CsPbI2Br in Pmmm, started as P21/m
functional: revPBE+D3(BJ)
V/N: 43.7 A^3/atom
experiment: CsPbI2Br (P21/m): volume = 48.16 Å³/atom (295 K, diffraction)

Fe4CoO5 in I4/mmm
functional: MACE-MPA-0 (machine-learned potential)
V/N: 10.9 A^3/atom

V2Hf3N5 in R-3m
functional: MACE-MPA-0 (machine-learned potential)
V/N: 10.6 A^3/atom

Hg7S5Se2 in I-4m2
functional: Stillinger-Weber (force field)
V/N: 25.9 A^3/atom